First-principles data

| Crystal | Symmetry | System | experimental value | Functional | Remark | Enthalpy of formation [eV/atom] |
|---|---|---|---|---|---|---|
| PbSn3O4 | Amm2 | sheet, 1 layer | - | LDA | - | -1.25 |
| ordered Mo₀.₇₅W₀.₂₅O₃ | P1, no. 1 | - | - | PBEsol | doubtful | -2.04 |
| Ti₂N₂O | Cmc2₁, no. 36 | - | - | AM05 | doubtful: it includes the strain energy of another functional's geometry | -2.02 |
| ordered PtTe₀.₂₅S₀.₂₅Se₁.₅ | Pm, no. 6 | - | - | LDA | - | -0.33 |
| ReMoS₄ | Cm, no. 8 | two-dimensional crystal, 1-layer | - | PBE | doubtful: it includes the strain energy of another functional's geometry | -0.63 |
| BiCuO₃ | R3̄c, no. 167 | - | - | PBE | - | -0.70 |
| ordered Ga₀.₅Al₀.₅N | P3m1, no. 156 | - | - | PBEsol+D3 | doubtful: it includes the strain energy of another functional's geometry | -1.25 |
| ordered Sn₀.₂₅Si₀.₂₅Ge₀.₅ | R3m, no. 160 | - | - | LDA | doubtful: it includes the strain energy of another functional's geometry | 0.08 |
| ZrMg | R3̄m, no. 166 | - | - | PBEsol | - | 0.06 |
| ZrN (zirconium nitride) | P6₃/mmc, no. 194 | - | ZrN (Fm-3m): formation enthalpy -372 kJ/mol (298 K) | MACE-MPA-0 (machine-learned potential) | - | -1.41 |
| ordered Mg₀.₂Hg₀.₈S | R3m, no. 160 | - | - | PET-OMAD-S (machine-learned potential) | - | -0.43 |
| W₂Ta | Fmmm, no. 69 | - | - | WC | doubtful: it includes the strain energy of another functional's geometry | -0.07 |
| ordered InSe₀.₇₅S₀.₂₅ | Cm, no. 8 | - | - | MACE-MPA-0+D3(BJ) (machine-learned potential) | - | -0.53 |
| Be2Cr | P63/mmc | - | - | MACE-MPA-0 (machine-learned potential) | - | -0.23 |
| Hf₂AlRbS₅O | Amm2, no. 38 | - | - | PBE | - | -1.51 |
| spinel CuTi2S4 | Fd-3m | - | - | SevenNet-0 (machine-learned potential) | - | -1.18 |
| HfSiO₄ (hafnium silicate) | P2₁, no. 4 | - | HfSiO4 (I41/amd): formation enthalpy -2050 kJ/mol, or -3.542 eV/atom (powder, 298 K, drop solution calorimetry) | MACE-MPA-0 (machine-learned potential) | - | -3.17 |
| α-magnesium bismuthide | P3̄m1, no. 164 | - | formation enthalpy -150 kJ/mol, or -0.32 eV/atom (298 K, thermochemical tables) | PBE+D3(BJ) | doubtful: it includes the strain energy of another functional's geometry | -0.21 |
| Ge3SiO8 | C2 | - | - | PBE | - | -1.91 |
| CsTlClI | P4mm | - | - | PET-MAD-S 1.6 (machine-learned potential) | - | -1.55 |
| AlN | Fm-3m | - | AlN (P63mc): formation enthalpy -76.1 kcal/mol (298 K, dissociation pressure) | LDA | - | -1.68 |
| NbScLi₂Na₂N₄ | Pm, no. 6 | - | - | PW91 | doubtful: it includes the strain energy of another functional's geometry | -0.78 |
| GeTe (germanium telluride) | Pnma, no. 62 | - | GeTe (R3m): formation enthalpy -7.8 kcal/mol (298 K) | PBE+SOC | doubtful: it includes the strain energy of another functional's geometry | -0.08 |
| PbSn₂La | P4/mmm, no. 123 | - | - | WC | doubtful: it includes the strain energy of another functional's geometry | -0.58 |
| Pd₃TaTi₂Si₂Ge | Pm, no. 6 | - | - | SevenNet-0 (machine-learned potential) | - | -0.74 |
| calcium carbide-II | - | - | CaC2 (C11, I4/mmm): formation enthalpy -59.8 kJ/mol (298 K) | PBEsol | - | 0.07 |
| ordered W₀.₅Mo₀.₅ZrSe₄ | Pmm2, no. 25 | - | - | PET-OMAD-S (machine-learned potential) | doubtful: it includes the strain energy of another functional's geometry | -0.85 |
| alpha-tin monoxide | P4/nmm, no. 129 | - | formation enthalpy -285.8 kJ/mol (298 K) | PBE+D3 | - | -1.21 |
| Sn₂Cu₂AgAu₃ | Pm, no. 6 | - | - | WC | - | -0.03 |
| NbScS₄ | P2/m, no. 10 | two-dimensional crystal, 1-layer | - | PET-OMat-S (machine-learned potential) | doubtful: it includes the strain energy of another functional's geometry | -1.25 |
| Ir₃Cu | Pm3̄m, no. 221 | - | - | PBEsol | - | 0.23 |
| ordered YSc₂In₀.₅Ga₀.₅N₄ | Pm, no. 6 | - | - | revPBE | doubtful: it includes the strain energy of another functional's geometry | -1.13 |